Task: estimate the PET-OMAD-S (machine-learned potential) result for L12 NbCo3 (space group Pm-3m) (-1% biaxial strain in the (001) plane).
Answer: energy relative to the unstrained structure 2.690 meV/atom and mean biaxial stress (tension positive) -3.645 GPa

Task: estimate the DFT (r2SCAN) result for Ti3VSi8 (space group Amm2) (-1.6% biaxial strain in the (001) plane).
Answer: maximum distance from Ti to its first-shell neighbors 2.812 Å and (001) out-of-plane strain 1.127 %

Q: What does DFT-PBE give for W2MoO9 (space group Cmmm) (-1.5% uniaxial strain along [010])?
A: The lattice parameter a is 7.485 Å, the unit-cell parameter b is 12.70 Å, the length of lattice vector c is 3.832 Å, the ρ_calc is 5.541 g/cm³, the mean distance to the closest neighbouring atom is 1.908 Å and the shortest center-to-vertex distance in the O coordination polyhedron is 1.897 Å.

Task: estimate the SCAN result for orthorhombic Hg₃MgS₄ (space group Amm2, No. 38) (remark: doubtful: it includes the strain energy of another functional's geometry).
Answer: E_form -0.58 eV/atom

Q: What does DFT-PBEsol give for rhombohedral SnGe₂N₄ (space group R3m, No. 160) ([1-100]–[11-20] shear strain: +3.6%)?
A: The energy relative to the unstrained structure is 6.153 meV/atom and the τ is 4.940 GPa.

Task: estimate the DFT-PBE result for monoclinic In₂Cd₃SiO₈ (space group Cm, No. 8).
Answer: reciprocal of the direction-averaged inverse hole effective mass 3.745 m_0

In experiments on Bi4Si3O12 (I-43d), the optical gap is 4.35 eV (single crystal, transmission cut-off wavelength).
Task: estimate the DFT (r2SCAN) result for eulytine (Bi₄Si₃O₁₂) (remark: doubtful: the k-points may have missed a band edge, or a crossing of bands).
Answer: calculated minimum direct band gap 4.638 eV

Q: What does r²SCAN+rVV10 give for orthorhombic GaAu (space group Pnma, No. 62)?
A: The N(E) within ~0.2 eV of E_F is 0.220 states/eV per atom.

Q: What does SevenNet-l3i5 (machine-learned potential) give for monoclinic InSc₄YN₆ (space group C2, No. 5)?
A: The E_form is -1.51 eV/atom.

Task: estimate the CHGNet 0.3.0 (machine-learned potential) result for zinc-blende ZnS (space group F-43m, No. 216) ((001) in-plane biaxial strain of +1%).
Answer: energy relative to the unstrained structure 0.757 meV/atom and mean biaxial stress (tension positive) 0.715 GPa

Q: What does DFT-PBEsol give for Zn3S2Se (space group P3m1) (-1.5% biaxial strain in the (0001) plane)?
A: The atomic volume is 19.8 Å³/atom.

Q: What does PBE+D3(BJ) give for LiYPCl (space group R3m) (+1.5% biaxial strain in the (0001) plane)?
A: The atomic volume is 21.6 Å³/atom.

Q: What does DFT (LDA) give for rhombohedral AlInCdO₄ (space group R3m, No. 160) ((0001) in-plane biaxial strain of +1.5%) (remark: doubtful)?
A: The reciprocal of the direction-averaged inverse hole effective mass is 2.934 m_0.

Q: What does PET-MAD-S 1.6 (machine-learned potential) give for monoclinic Al₂Ga₂NP₃ (space group Pm, No. 6)?
A: The E_form is -0.63 eV/atom.

Q: What does DFT (LDA) give for K2MgF4 (space group I4/mmm)?
A: The calculated minimum direct band gap is 6.221 eV.

Task: estimate the DFT-PBEsol result for tetragonal MoHfN₂F₂ (space group P-4m2, No. 115).
Answer: elastic tensor component C44 50.82 GPa, largest single-site spin moment (m_max) 1.597 μB, Poisson's ratio (Voigt–Reuss–Hill average) 0.338, polycrystalline longitudinal sound velocity 6.312 km s⁻¹, shear sound speed (polycrystalline) 3.124 km s⁻¹ and Debye temperature from elastic wave velocities 472.7 K

Task: estimate the PBE+U result for Na8Tl6Co2O9 (space group P-3).
Answer: E_form -1.21 eV/atom

Q: What does GW (G0W0@PBEsol) give for tetragonal Sn₃HfO₈ (space group I-42m, No. 121)?
A: The calculated minimum direct band gap is 3.179 eV.

Q: What does DFT-PBE give for rhombohedral HfSi₂N₄ (space group R3m, No. 160) ((11-20) in-plane biaxial strain of -2%)?
A: The reciprocal of the direction-averaged inverse hole effective mass is 1.053 m_0.

Task: estimate the revPBE result for a sheet of VSSe (remark: doubtful).
Answer: ionization potential (IP) 5.25 eV

Task: estimate the PBE+U result for triclinic Fe₃SeO₆ (space group P-1, No. 2).
Answer: lattice parameter a 6.058 Å, unit-cell parameter b 6.063 Å and length of lattice vector c 6.112 Å

Task: estimate the DFT-PBEsol result for tetragonal Gd₂SiMoO₈ (space group I-4, No. 82) ((001) in-plane biaxial strain of +0.75%).
Answer: atomic volume 11.9 Å³/atom

Q: What does PET-OMat-S (machine-learned potential) give for tetragonal Al₂CuNi₂Pt (space group P4mm, No. 99)?
A: The bulk modulus B_0 is 167 GPa.

Measurements on MnO (P63mc) find a volume of 13.26 Å³/atom (diffraction).
Q: What does DFT-PBEsol give for wurtzite MnO (ferromagnetic (0001) planes stacked antiferromagnetically)?
A: The atomic volume is 12.6 Å³/atom.